When CaZn2P2 (space group No. 164) is calculated with GGA-PBEsol, the lowest optical phonon at the zone centre (negative if imaginary) is 89.09 cm⁻¹, the mean lattice thermal conductivity at 300 K is 6.964 W/(m K), the lattice thermal conductivity across the c axis at 300 K is 7.861 W/(m K), the lattice thermal conductivity along the c axis at 300 K is 5.169 W/(m K) and the mean lattice thermal conductivity at 300 K with a single isotope of each element is 7.203 W/(m K). Experiment gives it a thermal conductivity of 3.3 W/(m K) (295 K, experimental lattice thermal conductivity). When antifluorite Rb2Se (space group Fm-3m) (+0.75% biaxial strain in the (001) plane) is calculated with r2SCAN meta-GGA, the calculated band gap is 2.17 eV. We ran r2SCAN meta-GGA on TiMo3Al2C2 (space group No. 156) and found that its bulk modulus is 190 GPa. We ran PET-OMat-S (machine-learned potential) on TaNbN (space group No. 156) (remark: without LO-TO splitting) and found that its highest zone-center phonon frequency is 521 cm-1.